Calculations on the SnPb<sub>2</sub>SeTe<sub>2</sub>(11-20) surface (P-3m1, #164) (d<sub>slab</sub> = 8.9 Å) with GGA-PBEsol yield an electron affinity (EA) of 3.96 eV. With rev-vdW-DF2, we obtain for the ordered Si<sub>2.5</sub>Ge<sub>1.5</sub>C(100) surface (I-4m2, #119) (d<sub>slab</sub> = 3.6 Å) an electron affinity (EA) of 4.45 eV. In the lab, Cu2O (cuprite, Pn-3m) shows an electron affinity of 3.2 eV. Calculations on the Cu<sub>2</sub>O(111) surface (Pn-3m, #224) (d<sub>slab</sub> = 9.8 Å) with HSE03 yield an electron affinity (EA) of 3.94 eV. Calculations on the CaC2-type BaO<sub>2</sub>(001) surface (d<sub>slab</sub> = 10.3 Å) with HSE06@PBE yield an electron affinity (EA) of 1.62 eV. With HSE06@PBE, we obtain for the chalcopyrite LiInTe<sub>2</sub>(110) surface (I-42d, #122) (d<sub>slab</sub> = 4.6 Å) an electron affinity (EA) of 3.64 eV. With HSE06@PBE, we obtain for the Rb<sub>2</sub>SiF<sub>6</sub>(110) surface (Fm-3m, #225) (d<sub>slab</sub> = 12.2 Å) an electron affinity (EA) of 1.14 eV. With DFT-LDA, we obtain for a freestanding sheet of ordered AlTe<sub>0.5</sub>Se<sub>0.5</sub> (R3m, #160) (N = 3 layers) an electron affinity (EA) of 4.02 eV. Calculations on the (11-20) surface of GaVC2 (P63mc, hexagonal) (slab thickness = 6.6 Å) with GGA-PBEsol yield an electron affinity (EA) of 4.12 eV. Calculations on the Si<sub>5</sub>CGe<sub>4</sub>(100) surface (Imm2, #44) (d<sub>slab</sub> = 3.7 Å) with GGA-PBEsol yield an electron affinity (EA) of 4.37 eV. With HSE06@PBE, we obtain for a freestanding sheet of Janus SnSSe (1 ML) (remark: doubtful) an electron affinity (EA) of 5.17 eV. Calculations on the antifluorite K<sub>2</sub>S(111) surface (d<sub>slab</sub> = 8.6 Å) with DFT-LDA yield an electron affinity (EA) of 0.68 eV. Calculations on a freestanding sheet of ReAg<sub>2</sub>Cl<sub>6</sub> (R-3, #148) (N = 2 layers) with r²SCAN yield an electron affinity (EA) of 5.22 eV. With GGA-PBE, we obtain for the MgCdZnO<sub>3</sub>(11-20) surface (P3m1, #156) (d<sub>slab</sub> = 6.3 Å) an electron affinity (EA) of 4.20 eV. With DFT-LDA, we obtain for the AlYO<sub>3</sub>(11-20) surface (P3m1, #156) (d<sub>slab</sub> = 8.3 Å) an electron affinity (EA) of 2.20 eV. With GGA-PBEsol, we obtain for the ordered Sn<sub>0.5</sub>Si<sub>0.5</sub>O<sub>2</sub>(001) surface (P-42<sub>1</sub>m, #113) (d<sub>slab</sub> = 11.9 Å) an electron affinity (EA) of 5.18 eV. Measurements on SnO (P4/nmm) find an electron affinity of 3.8 eV (printed film about 4 nm thick, UPS). With rev-vdW-DF2, we obtain for a freestanding sheet of α-SnO (N = 2 layers) an electron affinity (EA) of 3.55 eV. With GGA-PBEsol, we obtain for a freestanding sheet of Hf<sub>2</sub>ZrS<sub>6</sub> an electron affinity (EA) of 5.25 eV. Calculations on the Mo<sub>3</sub>TlTe<sub>3</sub>(0001) surface (P6<sub>3</sub>/m, #176) (d<sub>slab</sub> = 9.2 Å) with DFT-LDA yield an electron affinity (EA) of 4.59 eV. With HSE, we obtain for the AlNO<sub>4</sub>(100) surface (P2<sub>1</sub>, #4) (d<sub>slab</sub> = 11.6 Å) an electron affinity (EA) of 4.90 eV. With PBEsol+D3, we obtain for the MgCdZnTe<sub>3</sub>(11-20) surface (P3m1, #156) (d<sub>slab</sub> = 4.5 Å) an electron affinity (EA) of 3.14 eV. With HSE06@PBE, we obtain for the rutile GeO<sub>2</sub>(101) surface (P4<sub>2</sub>/mnm, #136) (d<sub>slab</sub> = 9.7 Å) an electron affinity (EA) of 5.27 eV. In the lab, ZrO2 (phase not stated) shows an electron affinity of 2.4 eV. With HSE06@PBE, we obtain for the tetragonal ZrO<sub>2</sub>(100) surface (d<sub>slab</sub> = 7.2 Å) an electron affinity (EA) of 1.71 eV. Calculations on the (010) surface of Mg2Cd3SeTe4 (Cm) (9.2 Å film) with GGA-PBE yield an electron affinity (EA) of 3.80 eV. As measured, In2O3 (Ia-3) has an electron affinity of 4.5 eV. Calculations on the rh-In<sub>2</sub>O<sub>3</sub>(0001) surface (d<sub>slab</sub> = 9.7 Å) with GGA-PBE yield an electron affinity (EA) of 4.98 eV. Calculations on the (100) surface of LaSi2TaO8 (I-4m2) (3.4 Å film) with HSE06@PBE yield an electron affinity (EA) of 4.16 eV. With r²SCAN, we obtain for a freestanding sheet of BiSbSeS<sub>2</sub> (remark: doubtful) an electron affinity (EA) of 5.04 eV. When the (110) surface of InSb (F-43m) is measured, the electron affinity is 4.59 eV (single crystal, (110) face, photoelectric threshold minus gap). Calculations on the zincblende InSb(110) surface (F-43m, #216) (d<sub>slab</sub> = 9.2 Å) with r²SCAN yield an electron affinity (EA) of 3.80 eV. Experiment gives MoS2 (P63/mmc) an electron affinity of 4 eV. With PBE+D3(BJ), we obtain for a freestanding sheet of 3R-MoS<sub>2</sub> (R3m, #160) (1 ML) an electron affinity (EA) of 4.16 eV. With DFT-LDA, we obtain for the (010) surface of HfZrO4 (P21/m) (5.4 Å film) an electron affinity (EA) of 2.82 eV. Measurements on GaAs (F-43m) find an electron affinity of 4.07 eV (single crystal, (110) face, photoelectric threshold minus gap). With WC, we obtain for the SC16 GaAs(110) surface (d<sub>slab</sub> = 4.9 Å) (remark: doubtful: the cells may differ in a second way, such as a distortion that only some of them made, so their differences needn't come from the stated change) an electron affinity (EA) of 4.20 eV. Calculations on the (110) surface of Rb2KCrF6 (Fm-3m) (6.3 Å film) with PW91 yield an electron affinity (EA) of 1.57 eV. With HSE06@PBE, we obtain for the NaLaCd<sub>4</sub>P<sub>4</sub>(100) surface (P2/m, #10) (d<sub>slab</sub> = 21.0 Å) an electron affinity (EA) of 3.03 eV.